- Al4Ir2MoNb in P-4m2, #115: PBEsol calculated Eg 0.0 eV
- In2AgSbS2 in I-4m2, #119: SOGGA11-X calculated Eg 1.8 eV
- YAlN2 in P3m1, -1.5% biaxial strain in the (10-10) plane: HSE06 calculated Eg 2.9 eV
- MoV2O8 in Cmm2, #35, under uniaxial strain of +2% in the [001] direction: CAM-B3LYP calculated Eg 5.3 eV
- wurtzite BeSe in P63mc: GW (G₀W₀@r2SCAN) calculated Eg 4.6 eV [measured: BeSe (adamantine, F-43m): band gap = 4.3 eV (300 K)]
- Cu4W in I4/mmm, #139: HSE06 calculated Eg 0.0 eV
- Ca3SeSiC2 in Cmmm, #65: HISS calculated Eg 1.8 eV
- Al3Cu2Sr in P6/mmm, #191, using the SrAg2Al3 cell parameters: PBEsol calculated Eg 0.0 eV
- LuGa4AlP6 in P3m1: HSE06 calculated Eg 1.8 eV
- SnInAgTe3Se in P1, #1: PBE0-1/3 calculated Eg 2.6 eV
- C4SiGe3 in R3m: HSE06 calculated Eg 0.0 eV
- ordered Ga0.25Al0.75P0.25As0.75 in R3m, #160: DD-r2SCANH calculated Eg 2.3 eV
- ordered Zn1.5Cd0.5OS in C2, #5: evGW@r2SCAN calculated Eg 2.6 eV
- ordered Cs0.25K0.75H in I4/mmm, #139, +2.4% (001) biaxial strain, out-of-plane dimension fixed: HISS calculated Eg 4.0 eV
- ZnBaBO3F in P-6, #174, +1% isotropic strain within the (11-20) plane: RS-DDH calculated Eg 7.0 eV [measured: unstrained ZnBaBO3F (P-6): optical gap = 5.56 eV (UV cut-off)]
- TaTlBa2O6 in Fm-3m, #225: LC-ωPBE calculated Eg 9.5 eV